DFT results

B2Al3AsSb4 (Cm) was studied in HSE, where its calculated minimum direct band gap equals 0.467 eV. As measured, CuAlTe2 (chalcopyrite, I-42d) has a density of 5.5 g/cm³. Within HSE, copper aluminum ditelluride (Ama2, No. 40) is found to have a density ρ of 5.183 g/cm^3, an average nearest-neighbor distance of 2.585 Å, a lattice parameter along the a axis of 8.583 Å, a lattice parameter b of 8.563 Å and a cell parameter along the c axis of 12.06 Å. As measured, Zr3O (R-3c) has a volume of 17.83 Å³/atom (diffraction). Zr3O (R-3c, No. 167) was studied in r²SCAN+SOC, where its average volume per atom equals 18.0 Å3/atom. In experiments on Ni2GeO4 (Fd-3m), a = 8.216 Å (spinel). spinel nickel germanate was studied in r²SCAN, where its lattice parameter along the a axis equals 8.222 Å, its density ρ equals 6.071 g/cm^3 and its average nearest-neighbor distance equals 1.860 Å. Within r²SCAN, ordered Hf0.5Zr0.5Pt6In (I4/mmm, No. 139) ((110) biaxial strain, ε_∥ = +4.5%, ε_⊥ = 0) is found to have an average nearest-neighbor distance of 2.861 Å, a shortest center-to-vertex distance in the In coordination polyhedron of 2.909 Å and a longest center-to-vertex distance in the In coordination polyhedron of 3.021 Å. Within DFT-LDA, RePd2Co (I4/mmm, No. 139) is found to have a density of states within about 0.2 eV of the Fermi energy of 0.931 states/eV per atom, a Fermi velocity averaged over the Fermi surface of 3.471 10⁵ m/s, a Voigt–Reuss–Hill shear modulus of 131.5 GPa, a Hill Young's modulus E_H of 344.6 GPa, an elastic tensor component C11 of 399.2 GPa and an elastic tensor component C12 of 278.2 GPa. Within r²SCAN, FeSnPb (Ima2, No. 46) (spin polarisation off) is found to have a density of states within about 0.4 eV of the Fermi energy of 1.217 states/eV per atom and an energy difference E − E(FM start) of 951.5 meV per Fe atom. Within PET-MAD-S 1.6 (machine-learned potential), Sn2Pb3Si3 (Amm2, No. 38) ((001) biaxial strain, ε_∥ = +1.5%, ε_⊥ = 0) is found to have a strain-induced change in total energy of 4.540 meV atom⁻¹ and an average in-plane stress (tensile positive) of 1.499 GPa. NbV3 (P4/nmm) was studied in GGA-PBEsol, where its density ρ equals 7.222 g/cm^3, its average nearest-neighbor distance equals 2.606 Å, its lattice parameter along the a axis equals 3.044 Å, its cell parameter along the c axis equals 12.19 Å and its mean Nb-site bond distance (CN = 13) equals 2.862 Å. Within HSE, Ti3MoCN (Amm2) is found to have a calculated bandgap of 0.00 eV. As measured, BiS2 (monoclinic high-pressure phase, C2/m) has a band gap of 1.1 eV (powder, UV-Vis-NIR spectroscopy). BiS2 (C2/m) (-0.8% uniaxial strain along [001]) was studied in HSE06+D3(BJ), where its calculated bandgap equals 1.68 eV. Within r²SCAN, Hf3Co4Al (R-3m, No. 166) (same cell size and shape as Hf3Ru4Al) (remark: doubtful: two programs disagree under PBEsol) is found to have a spin polarization P close to the Fermi level of 93.41 %. Within GGA-PBEsol, NbVRh6 (P-6m2, No. 187) (same cell size and shape as NbVNi6) is found to have a calculated bandgap of 0.00 eV. AgCu2O4 (Imma) was studied in GGA-PBEsol, where its calculated bandgap equals 0.00 eV. Within DFT-LDA, Ga4NAs3 (Cm, No. 8) (at 10 GPa) is found to have a density of states within about 0.2 eV of the Fermi energy of 0.046 states/eV per atom. Ru2PdSi2 (P4/mbm) was studied in GGA-PBEsol, where its average volume per atom equals 13.2 Å3/atom. MnAu5 (Cmmm, No. 65) was studied in GGA-PBEsol, where its net spin moment equals 0.71 μB/atom. Within r²SCAN, PbHfS3 (R-3, No. 148) (strained +1.5% in shear between [11-20] and [0001]) is found to have a strain-induced change in total energy of 0.376 meV atom⁻¹ and a shear component of the stress tensor of 0.321 GPa. C5N4 (R3c, No. 161) (at 2 GPa) was studied in rev-vdW-DF2, where its m_e* equals 1.78 m₀. Within PBEsol+DMFT, MnTeS2 (R-3m, No. 166) is found to have a calculated bandgap of 0.00 eV. C20H14N2S6 (P21/c, No. 14) (at 1.5 GPa) was studied in r²SCAN+D3(BJ), where its lowest q = 0 optical phonon frequency ν_opt (minus sign if imaginary) equals 38.82 cm⁻¹. Within HSE, hexagonal lanthanum oxide is found to have a m_e* of 1.02 m₀. Within HSE, Na2LiWO3Br3 (R3) is found to have an average volume per atom of 19.8 Å3/atom. Measurements on C6H7FO3 (P1) at ambient pressure find a volume of 8.39 Å³/atom (150 K, diffraction). Within r²SCAN+D3(BJ), C6H7FO3 (P1, No. 1) (at 4 GPa) is found to have an average volume per atom of 7.0 Å3/atom.